Calculated properties

Task: estimate the PBEsol result for Se substituting for O (site 2 of 2) in orthorhombic LaGaO3 (Pnma) (1 in 24).
Answer: calculated largest energy gap near the Fermi level 2.668 eV and calculated highest occupied to lowest unoccupied eigenvalue gap 2.668 eV
Measurements on undoped LaGaO3 (Pnma) find a band gap of 4.4 eV.

Task: estimate the MN15 result for MgCoCrS4 (Imma, No. 74).
Answer: calculated largest energy gap near the Fermi level 3.025 eV, calculated highest occupied to lowest unoccupied eigenvalue gap 3.025 eV and maximum atom-resolved spin moment 3.181 μ_B

Task: estimate the HSE12s result for La3NiAlS7 (P63) (remark: not the ground state).
Answer: calculated largest energy gap near the Fermi level 3.322 eV, calculated highest occupied to lowest unoccupied eigenvalue gap 3.322 eV and maximum atom-resolved spin moment 1.687 μ_B

Q: What does DD-PBE0 give for Se(Te)⁰ in Rb2TeSe2 (Cc, No. 9) (30 atoms per supercell)?
A: The calculated largest energy gap near the Fermi level is 1.600 eV and the calculated highest occupied to lowest unoccupied eigenvalue gap is 1.600 eV.

Task: estimate the r2SCAN result for Si(Ga) (site 2 of 3) in In4Ga3BP8 (P2, No. 3) (substitution level 1/6).
Answer: calculated largest energy gap near the Fermi level 0.869 eV and calculated highest occupied to lowest unoccupied eigenvalue gap 0.000 eV

Q: What does DD-RSH-CAM give for B4PAsSb2 (R3m)?
A: The calculated largest energy gap near the Fermi level is 1.064 eV and the calculated highest occupied to lowest unoccupied eigenvalue gap is 1.064 eV.

Q: What does r2SCAN0 give for P(O) (site 1 of 4) in Mg7ZnO8 (Pmmm, No. 47) (substitution level 1/16) (remark: doubtful: a hybrid seldom loses a moment, so this one has probably kept a false state from its start)?
A: The calculated largest energy gap near the Fermi level is 3.341 eV, the calculated highest occupied to lowest unoccupied eigenvalue gap is 0.000 eV, the total magnetic moment per cell is 0.000 μ_B and the maximum atom-resolved spin moment is 0.000 μ_B.

Task: estimate the HSE06 result for Cd substituting for Ga in GeGa2O4 (Ama2) (1 in 12).
Answer: calculated largest energy gap near the Fermi level 2.076 eV, calculated highest occupied to lowest unoccupied eigenvalue gap 1.966 eV, total magnetic moment per cell 1 μ_B and maximum atom-resolved spin moment 0.184 μ_B